According to WC, tetragonal K$_4$SrSe$_2$I$_2$ [P4/mmm, no. 123] has a calculated electronic band gap of 1.8 eV.
At the HSE06 level, tetragonal ordered Cd$_{0.5}$Zn$_{0.5}$S [P$\bar{4}$m2, no. 115] (-1% uniaxial strain along [110]) shows a calculated direct band gap of 2.340 eV.
At the PET-OMat-S (machine-learned potential) level, tetragonal AgY$_2$Ge$_2$ [P4/mbm, no. 127] shows a G$_{VRH}$ of 45.99 GPa, a Young's modulus E in the Hill approximation of 115.6 GPa, a C$_{11}$ of 115.2 GPa, a C$_{12}$ of 59.47 GPa, a C$_{13}$ of 57.71 GPa and a C$_{33}$ of 133.6 GPa.
In experiments on unstrained CuGaSe2 (I-42d), the volume is 21.76 Å³/atom (293 K, diffraction). According to PET-OMat-S (machine-learned potential), chalcopyrite CGSe (+0.75% biaxial strain in the (001) plane) has an average volume per atom of 23 Å³/atom.